With r2SCAN, we obtain for Y5P4 in I4/m, tetragonal a volume per atom of 25 A^3/atom.
Calculations on B27 hafnium monoboride with PBE yield a volume per atom of 13 A^3/atom.
With PBE+U, we obtain for FeVO(PO4) in C2/c, monoclinic a volume per atom of 12 A^3/atom.
Calculations on Sr2MnZrO6 in Fm-3m, cubic with r2SCAN yield a volume per atom of 12 A^3/atom.
With r2SCAN, we obtain for VNiPd2 in P4/mmm a volume per atom of 13 A^3/atom.
With r2SCAN+D4, we obtain for monoclinic nitrogen(IV) oxide a volume per atom of 13 A^3/atom. When it is measured, the volume is 13.54 Å³/atom (228 K, diffraction).
Calculations on potassium chromium disulfide in Fd-3m, cubic with PBE yield a volume per atom of 20 A^3/atom. Experiment gives KCrS2 (R-3m) a volume of 19.99 Å³/atom (diffraction).
Calculations on LiMnFeO4 in Cm with r2SCAN+U yield a volume per atom of 10 A^3/atom.
With r2SCAN+U, we obtain for NaMn2O4 in Imma, orthorhombic a volume per atom of 11 A^3/atom.
With r2SCAN, we obtain for Rb2Mg(CO3)2 in R-3m, rhombohedral a volume per atom of 13 A^3/atom.
With PBE, we obtain for CaSnGeF6 in Cc, monoclinic a volume per atom of 27 A^3/atom.
With r2SCAN, we obtain for GdZnTl in P63/mmc, hexagonal a volume per atom of 23 A^3/atom.
Calculations on silicon(IV) oxide in P63/mmc, hexagonal (non-spin-polarized) with r2SCAN+U yield a volume per atom of 33 A^3/atom. When SiO2 (P3221) is measured, the volume is 12.58 Å³/atom (298 K, diffraction).
With r2SCAN, we obtain for NbMo3O8 in P1 a volume per atom of 11 A^3/atom.
Calculations on Pa2O in I41/amd, tetragonal with r2SCAN yield a volume per atom of 18 A^3/atom.
With r2SCAN, we obtain for Sr2Pt13Au4 in C2/m, monoclinic a volume per atom of 18 A^3/atom.
Calculations on Cu2MnAl-type Ti2CoGa with r2SCAN yield a volume per atom of 15 A^3/atom.
With r2SCAN+U, we obtain for BaCoSi2O6 in Fdd2 a volume per atom of 16 A^3/atom.
Calculations on Li4BaTe3 in P4/mmm, tetragonal with PBEsol yield a volume per atom of 26 A^3/atom.
Calculations on Mg2Pt in I4/mcm, tetragonal with PBE yield a volume per atom of 19 A^3/atom.
With r2SCAN+rVV10, we obtain for Na3LaI3Br3 in Cm a volume per atom of 35 A^3/atom.
With r2SCAN, we obtain for Ba2BiIrO6 in R-3 a volume per atom of 15 A^3/atom.
With r2SCAN+rVV10, we obtain for CuCr2Se4 in C2/m a volume per atom of 19 A^3/atom. Measurements on CuCr2Se4 (Fd-3m) find a volume of 19.72 Å³/atom (293 K, diffraction).
Calculations on MgBeI4 in I41/a with r2SCAN yield a volume per atom of 38 A^3/atom.